First-principles data

Q: What does PBE give for ReS3TeW (space group P3m1, No. 156) (remark: doubtful: it includes the strain energy of another functional's geometry)?
A: The formation enthalpy is -0.32 eV per atom.

Q: What does PBE0@PBE give for GaAl2P3 (space group C222) (-3% biaxial strain in the (010) plane, other dimensions held)?
A: The calculated direct gap E_g,dir is 2.686 eV.

Q: What does PBE give for BiMn6Sn (space group P-6m2, No. 187)?
A: The near-Fermi-level density of states (DOS, window half-width ≈ 0.2 eV) is 0.836 states/eV per atom, the electron spin polarization in an energy window around E_F is 5.16 % and the largest atomic spin magnetic moment is 1.760 μB.

Q: What does PBE give for CdMg3N (space group Pm-3m, No. 221)?
A: The calculated VBM–CBM gap is 0.00 eV.

Q: What does r2SCAN give for CMoN2Ti2 (space group P-3m1, No. 164)?
A: The formation enthalpy is -1.24 eV per atom.

Task: estimate the PW91 result for As2NaSn2 (space group R-3m, No. 166) (-1.2% uniaxial strain parallel to [1-100]).
Answer: calculated VBM–CBM gap 0.00 eV
Measurements on unstrained As2NaSn2 (R-3m) find a band gap of 0 eV (metallic, no gap).

Q: What does r2SCAN give for Co2CuS4 (space group Fd-3m, No. 227) (remark: doubtful: it includes the strain energy of another functional's geometry)?
A: The formation enthalpy is -0.53 eV per atom.

Q: What does MACE-MPA-0 (machine-learned potential) give for Cu3Au-type MnNi3 (+1% uniaxial strain parallel to [111])?
A: The atomic volume is 11.5 Å³ per atom.
Experiment gives unstrained MnNi3 (Pm-3m) a volume of 11.60 Å³/atom (diffraction).